Simulation summary

In6AlN7 [I-4m2] / PET-MAD-S 1.6 (machine-learned potential) / volume 14.7 Å³/atom
KLaIn2Br6 [R3] / HISS+SOC / volume 40.9 Å³/atom
MgCdTe2 [P-4m2], at 1.5 GPa / r²SCAN / volume 33.3 Å³/atom
rhombohedral zirconium(IV) sulfide (ZrS2) [R-3m] / r2SCAN+D3(BJ) / volume 23.2 Å³/atom
tetragonal Rb2ZnSnTe4 [I-42m] / r²SCAN / volume 36.0 Å³/atom
orthorhombic SnGe5 [Imm2] / OFR2 / volume 24.4 Å³/atom
trigonal In5GaP6 [P31m] / GGA-PBEsol / volume 24.4 Å³/atom
Pb5SnTe6 [C2/m], +1.5% biaxial strain in the (100) plane / HISS / volume 34.5 Å³/atom
tetragonal Al4CN2O [I-42m] / BLYP / volume 11.3 Å³/atom
rhombohedral ScAuF6 [R-3] / SevenNet-l3i5 (machine-learned potential) / volume 14.8 Å³/atom
monoclinic SrGeS2 [Pm] / WC / volume 22.8 Å³/atom
Cu4SnSiS6 [Cm] / GGA-PBEsol / volume 18.3 Å³/atom
Al5BN6 [P31m] / GGA-PBEsol / volume 9.6 Å³/atom
monoclinic selenium oxydifluoride (SeOF2) [P2_1/m], under an applied pressure of 1 GPa / r2SCAN+D3(BJ) / volume 14.7 Å³/atom; vs measured: SeOF2 (Pca21) at ambient pressure: volume 16.44 Å³/atom (diffraction)
tetragonal BaGaAlSe4 [P4/nbm] / GGA-PBEsol / volume 28.0 Å³/atom
cubic rhenium trioxide / LDA / volume 12.7 Å³/atom; vs measured: volume 13.02 Å³/atom (diffraction)